{"compound": "CuSbS2O8", "space_group": "Pm, #6", "system": "-2.4% biaxial strain in the (001) plane", "method": "PBEsol", "cell length a [angstrom]": 4.642, "b lattice parameter [angstrom]": 6.490, "cell parameter along the c axis [angstrom]": 4.981, "calculated density [g/cm³]": 4.211, "mean nearest-neighbor separation [angstrom]": 1.579, "shortest Cu–X distance (X in the first shell) [angstrom]": 1.982}
{"compound": "Hf2TiN2O", "space_group": "I4/mmm, #139", "system": "at 12 GPa", "method": "PBEsol", "cell length a [angstrom]": 3.094, "cell parameter along the c axis [angstrom]": 12.99, "calculated density [g/cm³]": 11.99, "mean nearest-neighbor separation [angstrom]": 2.143, "shortest N–X distance (X in the first shell) [angstrom]": 2.130, "maximum first-shell N–neighbour separation r_max [angstrom]": 2.208}
{"compound": "LuFe6Ge3Si3", "space_group": "P-6m2", "method": "PBEsol", "cell length a [angstrom]": 4.936, "cell parameter along the c axis [angstrom]": 7.805, "calculated density [g/cm³]": 8.188, "mean nearest-neighbor separation [angstrom]": 2.426, "shortest Lu–X distance (X in the first shell) [angstrom]": 2.690, "maximum first-shell Lu–neighbour separation r_max [angstrom]": 3.129}
{"compound": "ordered Ta0.5Nb0.5N", "space_group": "P3m1, #156", "method": "PBE", "cell length a [angstrom]": 3.167, "cell parameter along the c axis [angstrom]": 6.058, "calculated density [g/cm³]": 9.530, "mean nearest-neighbor separation [angstrom]": 1.981}
{"compound": "alpha-sodium hydroxide", "system": "started as Cmcm", "method": "PBE", "cell length a [angstrom]": 3.435, "cell parameter along the c axis [angstrom]": 3.420, "calculated density [g/cm³]": 1.957, "mean nearest-neighbor separation [angstrom]": 1.425, "shortest Na–X distance (X any atom) [angstrom]": 2.332, "lab value": "a = 3.404 Å (alpha, orthorhombic, 300 K, Cmcm setting, synchrotron powder X-ray diffraction, on the paper's own axes), density = 2.03 g/cm³"}
{"compound": "ordered GaSe0.5S0.5", "space_group": "P-6m2, #187", "method": "PBE+D3(BJ)", "cell length a [angstrom]": 3.680, "cell parameter along the c axis [angstrom]": 15.66, "calculated density [g/cm³]": 4.529, "mean nearest-neighbor separation [angstrom]": 2.406}
{"compound": "In6AlAs7", "space_group": "I-4m2, #119", "system": "-3% uniaxial strain along [110]", "method": "PBEsol", "cell length a [angstrom]": 4.226, "cell parameter along the c axis [angstrom]": 42.55, "calculated density [g/cm³]": 5.425, "mean nearest-neighbor separation [angstrom]": 2.593, "shortest As–X distance (X in the first shell) [angstrom]": 2.491, "maximum first-shell As–neighbour separation r_max [angstrom]": 2.630}
{"compound": "yttrium nickel borocarbide (YNi2B2C)", "space_group": "I4/mmm, #139", "system": "-1% biaxial strain in the (001) plane", "method": "PBE", "cell length a [angstrom]": 3.509, "cell parameter along the c axis [angstrom]": 10.52, "calculated density [g/cm³]": 6.153, "mean nearest-neighbor separation [angstrom]": 1.857, "shortest Y–X distance (X in the first shell) [angstrom]": 2.481, "maximum first-shell Y–neighbour separation r_max [angstrom]": 2.481, "lab value": "unstrained YNi2B2C (I4/mmm): a = 3.526 Å (298 K)"}
{"compound": "InGa2AlSb4", "space_group": "R3m, #160", "system": "-1.5% biaxial strain in the (0001) plane", "method": "r2SCAN", "cell length a [angstrom]": 4.353, "cell parameter along the c axis [angstrom]": 43.72, "calculated density [g/cm³]": 5.334, "mean nearest-neighbor separation [angstrom]": 2.672, "shortest Al–X distance (X in the first shell) [angstrom]": 2.661, "maximum first-shell Al–neighbour separation r_max [angstrom]": 2.666}
{"compound": "Cs2YAgF6", "space_group": "Fm-3m, #225", "method": "PBE", "cell length a [angstrom]": 9.389, "calculated density [g/cm³]": 4.627, "mean nearest-neighbor separation [angstrom]": 2.444, "shortest Ag–X distance (X in the first shell) [angstrom]": 2.511, "maximum first-shell Ag–neighbour separation r_max [angstrom]": 2.511}
{"compound": "CdHgZn2S4", "space_group": "P3m1", "system": "P3m1 order with 40% unlike pairs", "method": "r2SCAN", "cell length a [angstrom]": 3.968, "cell parameter along the c axis [angstrom]": 13.22, "calculated density [g/cm³]": 5.270, "mean nearest-neighbor separation [angstrom]": 2.390}
{"compound": "Zr3Cu", "space_group": "Pm-3m", "method": "r2SCAN", "cell length a [angstrom]": 4.302, "calculated density [g/cm³]": 7.033, "mean nearest-neighbor separation [angstrom]": 3.042, "shortest Cu–X distance (X in the first shell) [angstrom]": 3.042, "maximum first-shell Cu–neighbour separation r_max [angstrom]": 3.042}
{"compound": "Mn6Hg2CN", "space_group": "P4/mmm", "method": "PBE", "cell length a [angstrom]": 4.028, "cell parameter along the c axis [angstrom]": 8.093, "calculated density [g/cm³]": 9.570, "mean nearest-neighbor separation [angstrom]": 2.180}
{"compound": "Ba3ZrTi2O9", "space_group": "Cmmm, #65", "system": "-1.5% uniaxial strain along [100]", "method": "PBE", "cell length a [angstrom]": 5.687, "b lattice parameter [angstrom]": 17.37, "cell parameter along the c axis [angstrom]": 4.129, "calculated density [g/cm³]": 6.047, "mean nearest-neighbor separation [angstrom]": 2.166, "shortest O–X distance (X in the first shell) [angstrom]": 1.965}
{"compound": "CsLiH4SO5", "space_group": "Cm, #8", "system": "-1.5% biaxial strain in the (001) plane", "method": "PBE", "cell length a [angstrom]": 11.96, "b lattice parameter [angstrom]": 5.663, "cell parameter along the c axis [angstrom]": 4.843, "calculated density [g/cm³]": 2.714, "mean nearest-neighbor separation [angstrom]": 1.434, "shortest Li–X distance (X in the first shell) [angstrom]": 1.946, "lab value": "CsLiH4SO5 (Cm): a = 11.927, b = 5.67, c = 4.828 Å (diffraction structure determination, on the paper's own axes)"}
{"compound": "KMgP", "space_group": "P4/nmm, #129", "method": "PBEsol", "cell length a [angstrom]": 4.421, "cell parameter along the c axis [angstrom]": 7.527, "calculated density [g/cm³]": 2.131, "mean nearest-neighbor separation [angstrom]": 2.877, "shortest Mg–X distance (X in the first shell) [angstrom]": 2.625, "maximum first-shell Mg–neighbour separation r_max [angstrom]": 2.625, "lab value": "a = 4.446, c = 7.544 Å"}
{"compound": "chromium nitride (CrN)", "space_group": "I4/mmm, #139", "method": "PBEsol", "cell length a [angstrom]": 2.884, "cell parameter along the c axis [angstrom]": 4.059, "calculated density [g/cm³]": 6.493, "mean nearest-neighbor separation [angstrom]": 2.029, "shortest Cr–X distance (X in the first shell) [angstrom]": 2.029, "maximum first-shell Cr–neighbour separation r_max [angstrom]": 2.039, "lab value": "CrN (fcc, Fm-3m): density = 6.12 g/cm³"}
{"compound": "InGa2PSb2", "space_group": "I-4m2", "method": "PBEsol", "cell length a [angstrom]": 4.247, "cell parameter along the c axis [angstrom]": 18.20, "calculated density [g/cm³]": 5.347, "mean nearest-neighbor separation [angstrom]": 2.566}
{"compound": "Zr3MnNi2Ge6", "space_group": "Immm, #71", "method": "PBE", "cell length a [angstrom]": 5.368, "b lattice parameter [angstrom]": 7.987, "cell parameter along the c axis [angstrom]": 17.69}
{"compound": "Sb2Se2Te", "system": "sheet", "method": "PBEsol", "cell length a [angstrom]": 4.069, "mean nearest-neighbor separation [angstrom]": 2.856, "vertical height h between the lowest and highest atoms [angstrom]": 7.113}
{"compound": "quartz-type gallium arsenate", "system": "-3% biaxial strain in the (11-20) plane", "method": "PBE", "cell length a [angstrom]": 5.035, "cell parameter along the c axis [angstrom]": 11.31, "calculated density [g/cm³]": 4.076, "mean nearest-neighbor separation [angstrom]": 1.737, "shortest As–X distance (X in the first shell) [angstrom]": 1.712, "maximum first-shell As–neighbour separation r_max [angstrom]": 1.718, "lab value": "unstrained GaAsO4 (hexagonal, P3121): density = 4.2 g/cm³; unstrained GaAsO4 (low quartz type, P3121): a = 5 Å"}
{"compound": "Pb2TiSnO6", "space_group": "Pmm2, #25", "method": "PBEsol", "cell length a [angstrom]": 3.998, "b lattice parameter [angstrom]": 7.935, "cell parameter along the c axis [angstrom]": 4.146, "calculated density [g/cm³]": 8.548, "mean nearest-neighbor separation [angstrom]": 2.048, "shortest Ti–X distance (X in the first shell) [angstrom]": 1.775}
{"compound": "C15 ScAl2", "space_group": "Fd-3m", "method": "PBEsol", "cell length a [angstrom]": 7.530, "calculated density [g/cm³]": 3.078, "mean nearest-neighbor separation [angstrom]": 2.815, "shortest Al–X distance (X in the first shell) [angstrom]": 2.662, "maximum first-shell Al–neighbour separation r_max [angstrom]": 2.662, "lab value": "a = 7.58 Å (powder XRD), density = 3.017 g/cm³ (X-ray density)"}
{"compound": "ordered RuGe0.5Si0.5", "space_group": "P2_1, #4", "system": "-0.8% uniaxial strain along [001]", "method": "PBEsol", "cell length a [angstrom]": 4.769, "b lattice parameter [angstrom]": 4.777, "cell parameter along the c axis [angstrom]": 4.732, "calculated density [g/cm³]": 9.332, "mean nearest-neighbor separation [angstrom]": 2.412, "shortest Ru–X distance (X in the first shell) [angstrom]": 2.394}
{"compound": "MgZn3SSe2Te", "space_group": "Pm", "method": "PBE", "cell length a [angstrom]": 7.147, "b lattice parameter [angstrom]": 4.112, "cell parameter along the c axis [angstrom]": 7.182, "calculated density [g/cm³]": 4.479, "mean nearest-neighbor separation [angstrom]": 2.480, "lattice angle β of the conventional cell [deg]": 109.1}
{"compound": "ReSTe", "space_group": "R3m, #160", "method": "r²SCAN+D3(BJ)", "cell length a [angstrom]": 3.277, "cell parameter along the c axis [angstrom]": 19.95, "calculated density [g/cm³]": 9.286, "mean nearest-neighbor separation [angstrom]": 2.494}
{"compound": "LiFeS2", "space_group": "C2/m, #12", "system": "+3% biaxial strain in the (001) plane", "method": "PBEsol", "cell length a [angstrom]": 6.010, "b lattice parameter [angstrom]": 3.484, "cell parameter along the c axis [angstrom]": 5.449, "calculated density [g/cm³]": 3.694, "mean nearest-neighbor separation [angstrom]": 2.364, "shortest S–X distance (X in the first shell) [angstrom]": 2.295}
{"compound": "WReTe4", "space_group": "P-6m2, #187", "system": "at 4 GPa", "method": "rev-vdW-DF2", "cell length a [angstrom]": 3.498, "cell parameter along the c axis [angstrom]": 13.30, "calculated density [g/cm³]": 10.37, "mean nearest-neighbor separation [angstrom]": 2.704, "mean distance between the rhenium site and the 6 closest atoms [angstrom]": 2.686}
{"compound": "In2AlAs3", "space_group": "I-4m2, #119", "method": "PBEsol", "cell length a [angstrom]": 4.210, "cell parameter along the c axis [angstrom]": 17.82, "calculated density [g/cm³]": 5.064, "mean nearest-neighbor separation [angstrom]": 2.553}
{"compound": "Cd3SeTe2", "space_group": "P3m1, #156", "system": "-0.5% uniaxial strain along [1-100]", "method": "PBE", "cell length a [angstrom]": 4.570, "cell parameter along the c axis [angstrom]": 11.23, "calculated density [g/cm³]": 5.468, "mean nearest-neighbor separation [angstrom]": 2.771, "shortest Te–X distance (X in the first shell) [angstrom]": 2.835, "maximum first-shell Te–neighbour separation r_max [angstrom]": 2.865}
{"compound": "MoSSe", "space_group": "P-6m2, #187", "system": "-2.25% biaxial strain in the (0001) plane", "method": "PBE+D3(BJ)", "cell length a [angstrom]": 3.137, "cell parameter along the c axis [angstrom]": 12.49, "calculated density [g/cm³]": 6.457, "mean nearest-neighbor separation [angstrom]": 2.450, "shortest S–X distance (X in the first shell) [angstrom]": 2.397, "maximum first-shell S–neighbour separation r_max [angstrom]": 2.397}
{"compound": "Zr3Al3C5", "space_group": "P6_3/mmc, #194", "system": "-1.2% biaxial strain in the (11-20) plane", "method": "PBEsol", "cell length a [angstrom]": 3.310, "cell parameter along the c axis [angstrom]": 27.14, "calculated density [g/cm³]": 5.298, "mean nearest-neighbor separation [angstrom]": 2.119, "shortest C–X distance (X in the first shell) [angstrom]": 1.919, "maximum first-shell C–neighbour separation r_max [angstrom]": 2.356, "lab value": "unstrained Zr3Al3C5 (P63/mmc): a = 3.347, c = 27.642 Å (powder, X-ray diffraction), density = 5.02 g/cm³ (ceramic)"}